1. Zn2P2O7 (space group C2/c): HSE06 computed direct band gap 5.95 eV
2. ZnAl2SiAs4 (space group I-4): HSE06 computed direct band gap 1.82 eV, computed E_g^SOC 1.72 eV, mass per unit volume 4.16 g/cc, E_hull (compound itself excluded from the hull) 17 meV atom⁻¹
3. CaBi2O6 (space group I4/m): HSE06 computed direct band gap 1.99 eV
4. magnesium tungsten oxide Mg2WO5 (space group Cmcm): HSE06 computed direct band gap 4.29 eV, computed E_g^SOC 3.88 eV
5. Hf3AsN3 (space group P42/mnm): HSE06 computed direct band gap 1.04 eV
6. Th(CN2)2 (space group R-3): HSE06 computed direct band gap 4.59 eV
7. BaSr3HfSnO7S (space group C2/m): HSE06 computed direct band gap 4.42 eV
8. CaHgTe2 (space group C2/m): HSE06 computed direct band gap 1.82 eV
9. CsAlSe2 (space group C2/c): HSE06 computed direct band gap 3.79 eV, computed E_g^SOC 3.77 eV
10. Rb3Sc3Po2Se4 (space group C2/m): HSE06 computed direct band gap 2.44 eV, computed E_g^SOC 1.42 eV
11. Ag2BeSiS4 (space group I-4): HSE06 computed direct band gap 3.52 eV
12. FeO (space group C2/m): HSE06 computed direct band gap 1.72 eV
13. cesium bismuth selenide Cs3BiSe4 (space group Pnma): r²SCAN+rVV10 computed direct band gap 2.21 eV
14. RbGaO2 (space group Pbca): HSE06 computed direct band gap 4.89 eV
15. potassium calcium tin selenide K2CaSnSe4 (space group I-42m): HSE06 computed direct band gap 2.95 eV
16. As2O5 (space group C2/c): HSE06 computed direct band gap 4.01 eV
17. molybdenum oxide MoO3 (space group Fdd2): HSE06 computed direct band gap 4.03 eV [expt.: MoO3 (orthorhombic alpha-MoO3, Pnma): smallest direct gap = 3.2 eV (nanostructure, diffuse reflectance spectroscopy)]
18. tungsten nitride WN2 (space group P6422): r²SCANh computed direct band gap 1.83 eV, computed E_g^SOC 1.65 eV, mass per unit volume 5.70 g/cc, E_hull (compound itself excluded from the hull) 196 meV atom⁻¹ [expt.: WN2 (phase not stated): density = 7.7 g/cm³ (298 K)]
19. rhodium tantalum oxide RhTaO4 (space group Pna21): HSE06 computed direct band gap 2.98 eV, computed E_g^SOC 2.91 eV
20. BaPbTe2 (space group R-3m): HSEsol computed direct band gap 2.16 eV, mass per unit volume 6.59 g/cc, E_hull (compound itself excluded from the hull) 35 meV atom⁻¹
21. La2O2Te (space group I4/mmm): HSEsol computed direct band gap 3.02 eV, computed E_g^SOC 2.54 eV, mass per unit volume 6.71 g/cc, E_hull (compound itself excluded from the hull) -220 meV atom⁻¹
22. strontium indium sulfide SrIn2S4 (space group Cccm): HSE06 computed direct band gap 3.29 eV, computed E_g^SOC 3.24 eV
23. copper tungsten oxide Cu2WO4 (space group C2): HSE06 computed direct band gap 2.96 eV [expt.: Cu2WO4 (P1): band gap = 1.97 eV (powder, diffuse reflectance)]
24. La2CuInS5 (space group Cmc21): HSE06 computed direct band gap 1.08 eV, computed E_g^SOC 1.08 eV